tantalum niobium tungsten selenide (Ta2NbWSe8) [P-1] by PET-MAD-S 1.6 (machine-learned potential) (remark: without LO-TO splitting) => top zone-centre optical mode 261 cm^-1
MgCu2-type SrAl2 [Fd-3m] by DFT (PBEsol) => average DOS within approximately ±0.2 eV of the Fermi level 0.488 states/eV per atom, orientationally averaged unscreened plasma frequency 5.166 eV, mean ρ0 × λ over crystal directions 13.04 10⁻¹⁶ Ω m²
Mg3Sc intermetallic [P63/mmc] by r2SCAN meta-GGA (remark: doubtful) => average DOS within approximately ±0.2 eV of the Fermi level 0.683 states/eV per atom
MnFePtNi9 [P4mm], -1% biaxial strain in the (110) plane by DFT (PBE) => volume per atom 11.4 Å^3/atom
GeSiCSn [R3m], under +1.5% shear between [1-100] and [11-20] by PET-OMAD-S (machine-learned potential) => strain energy Es 0.759 meV atom⁻¹, shear stress 0.927 GPa
AgLiSb2O6 [R32] by MACE-MPA-0 (machine-learned potential) => volume per atom 11.8 Å^3/atom
CoFeAs2O8 [C2] by PBE+U => calculated k-mesh bandgap (can be wider than the actual bandgap, values under 0.1 eV given as 0) 0.79 eV
WZrMoHfO8 [P2] by DFT-LDA (remark: doubtful) => volume per atom 13.0 Å^3/atom
lanthanum magnesium silicide (LaMgSi) [I41md] by LAK => average DOS within approximately ±0.2 eV of the Fermi level 0.690 states/eV per atom
Ga2B2N3P [Pmm2], under 4 GPa pressure by vdW-DF-cx => calculated VBM–CBM gap 0.00 eV
MgCo2O3 [Imm2] by rSCAN (remark: not the ground state) => net magnetic moment μ 1.00 Bohr magnetons per atom
silver selenide (Ag2Se) [I4/mmm] by r2SCAN meta-GGA => heat of formation -0.09 eV/atom [lab value: Ag2Se (P212121): formation enthalpy = -43 kJ/mol (298 K, thermochemical tables)]
sodium cobalt chromium oxide (Na2CoCrO4) [P-3m1] by SevenNet-0 (machine-learned potential) => bulk modulus B 84 GPa
WMo intermetallic [Cmme] by MACE-MPA-0 (machine-learned potential) => volume per atom 15.9 Å^3/atom
In2TeSe, atomically thin sheet, in-plane εxx = εyy = +2.25% by DFT (PBEsol) (remark: doubtful) => ionization potential 5.47 eV
sodium silver iodide (NaAg4I5) [C2/m] by PET-MAD-S 1.6 (machine-learned potential) => volume per atom 29.8 Å^3/atom
HfTi3O8 [Immm], +1.5% biaxial strain in the (001) plane by AM05 => calculated minimum direct band gap 2.041 eV
body-centered cubic Mo by DFT (PBE) => average DOS within approximately ±0.2 eV of the Fermi level 0.626 states/eV per atom, Fermi-surface average of vF 7.845 10⁵ m/s, isotropic shear modulus μ (Hill approximation) 118.9 GPa, polycrystalline Young's modulus (Hill) 310.0 GPa, C11 465.6 GPa, C12 161.3 GPa [lab value: shear modulus = 126 GPa (polycrystal, 293 K), Young's modulus = 320 GPa (fiber), C11 = 463.7 GPa (single crystal, 273 K), C12 = 172.92 GPa (bcc)]
GaAuSTe [Aem2] by DFT (PBE) => average DOS within approximately ±0.4 eV of the Fermi level 0.130 states/eV per atom
SrSnO2 [P4mm] by DFT-LDA => calculated minimum direct band gap 1.222 eV
CaRuO3 [Pm-3m], on the lattice of CaSnO3 by DFT (PBE) => average nearest-neighbor distance ⟨dNN⟩ 2.202 Å, average distance from the Ru site to its 6 nearest neighbors 2.033 Å
TiRuTe [F-43m], on the lattice of TiFeTe by GW (G0W0 from PBE) => calculated VBM–CBM gap 1.20 eV
SiGe [P3m1] by GW (G0W0 from PBE) => calculated minimum direct band gap 0.991 eV
zinc-blende AlAs [F-43m], biaxially strained by -4.5% in the (110) plane, cell otherwise fixed by GW (G0W0 from LDA) => calculated VBM–CBM gap 1.39 eV [lab value: unstrained AlAs (zincblende, F-43m): band gap = 2.15 eV (300 K, indirect)]
hafnium titanium chloride (HfTiCl8) [P2] by PET-OMat-S+D3(BJ) (machine-learned potential) => isotropic shear modulus μ (Hill approximation) 6.22 GPa, polycrystalline Young's modulus (Hill) 15.96 GPa, polycrystalline Poisson's ratio ν (Hill average) 0.283
LiPt4Au2Cd [Pmmm] by DFT-LDA => volume per atom 15.3 Å^3/atom
magnesium zinc indium oxide (MgZnIn4O8) [F-43m], -2% biaxial strain parallel to (001) by revPBE+D3(BJ) => calculated minimum direct band gap 1.548 eV
mercury bismuth oxide (HgBiO2) [P63/mmc], under 1.5 GPa pressure by BLYP => volume per atom 20.1 Å^3/atom
zinc indium aluminum oxide (Zn2InAl3O8) [Cm], -4.5% biaxial strain parallel to (100) by DFT (PBE) => distance from Al to its farthest first-shell neighbor 1.999 Å, strain along the (100) plane normal 3.203 %
olivine NiLiPO4 by PBE+U => maximum local spin moment 1.810 μB [lab value: ordered moment = 2.2 μB (olivine, for Ni)]
lead hafnium titanium oxide (Pb2HfTiO6) [Pmm2] by r2SCAN meta-GGA => volume per atom 13.6 Å^3/atom
K5Sr2As3 [I4/mmm] by DFT (PBE) (remark: doubtful: the gap is so narrow that the bands may be inverted) => average electron effective mass 0.12 m_0